Calculations on Sr6AlFeO2 [Fm-3m] with LDA yield a magnetic moment per atom of 0.22 μ_B/atom.

Calculations on PtCu2Al2 [P3m1] with MS2 (remark: doubtful: it includes the strain energy of another functional's geometry) yield an E_f of -0.45 eV per atom.

With PBEsol+D3(BJ), we obtain for tetragonal magnesium difluoride a volume per atom of 11.0 Å^3/atom. Measurements on it find a volume of 10.88 Å³/atom (diffraction).

With PBEsol, we obtain for Eu₂BiSb₂ [Immm] a spin polarization near the Fermi level of 80.99 %, a GH of 27.44 GPa, a Hill Young's modulus EH of 69.12 GPa, a largest atomic spin magnetic moment of 6.781 Bohr magnetons, a Poisson's ratio (Voigt–Reuss–Hill average) of 0.260 and a polycrystalline longitudinal elastic wave velocity vl of 3.166 km/s.

With PBEsol, we obtain for Ta2BP [P63/mmc] a D(E) averaged from about 0.2 eV below to about 0.2 eV above EF of 0.222 states/eV per atom, a GH of 158.5 GPa, a Hill Young's modulus EH of 388.6 GPa, a C11 of 381.0 GPa, a C12 of 134.4 GPa and a C13 of 166.9 GPa.

With PBEsol+D3(BJ), we obtain for Rb₂AuH₅ [I4mm] a volume per atom of 17.9 Å^3/atom.

With PBEsol, we obtain for Sn5C3Ge2 [I-4m2] an E_f of 0.66 eV per atom.

With AM05, we obtain for MgCdTe₂ [P4̄m2] ((001)-plane biaxial strain: +2.4%) a ΔE vs. the undeformed cell of 4.462 meV/atom and a mean biaxial stress (tension positive) of 0.867 GPa.